## Ba2La2MnO6 (I4/mmm), -1.5% uniaxial strain along [110], other dimensions held
PW91 results
highest spin magnetic moment among all atomic sites: 3.586 μB

## monoclinic Hf<sub>2</sub>ZrSe<sub>3</sub>Te<sub>3</sub> (Cm), -1% axial strain in the [010] direction
PBE+D3(BJ) results
average volume per atom: 27 Å³ per atom

## monoclinic H<sub>2</sub>CdGeO<sub>4</sub> (Pm), (001) in-plane biaxial strain of +1%
MACE-MPA-0 (machine-learned potential) results
E<sub>strained</sub> − E<sub>unstrained</sub>: 1.193 meV atom⁻¹
direction-averaged in-plane stress σ<sub>ip</sub> (positive for tension): 1.987 GPa

## orthorhombic AlVS<sub>4</sub> (Cmmm)
DFT-PBE results
average volume per atom: 18 Å³ per atom

## orthorhombic Pb<sub>2</sub>ZrGeO<sub>6</sub> (Amm2), -3.6% equibiaxial strain in (100), other strain components zero
hybrid DFT (HSE06) results
calculated electronic band gap: 3.6 eV

## TeI, sheet, +0.75% biaxial strain in its plane
WC results
electron affinity: 4.6 eV

## tetragonal Al<sub>2</sub>CoCu (P4/mmm), +1.6% axial strain in the [110] direction
DFT-PBEsol results
remark: without LO-TO splitting
ω<sub>max</sub>(Γ): 368 1/cm

## orthorhombic Ta<sub>2</sub>AuPd (Pmmm)
WC results
density of states within about 0.2 eV of the Fermi energy: 0.617 states/eV per atom
mean Fermi speed: 5.500 10⁵ m/s

## BP, sheet
DFT-PBEsol results
electron affinity: 4.3 eV

## cubic Laves phase TiCo<sub>2</sub>, +1.5% axial strain in the [001] direction
SevenNet-0 (machine-learned potential) results
average volume per atom: 12 Å³ per atom
experiment: unstrained TiCo2 (Fd-3m): volume = 12.55 Å³/atom (diffraction)

## tetragonal TeSe<sub>3</sub> (P4/mmm)
DFT (LDA) results
remark: doubtful: it includes the strain energy of another functional's geometry
energy per atom referenced to the Cmmm atomic arrangement: 41.90 meV atom⁻¹

## tetragonal ZrNbCN (P4mm), +1.5% axial strain in the [001] direction
MACE-MPA-0 (machine-learned potential) results
E<sub>strained</sub> − E<sub>unstrained</sub>: 3.363 meV atom⁻¹
uniaxial stress σ (positive in tension): 5.724 GPa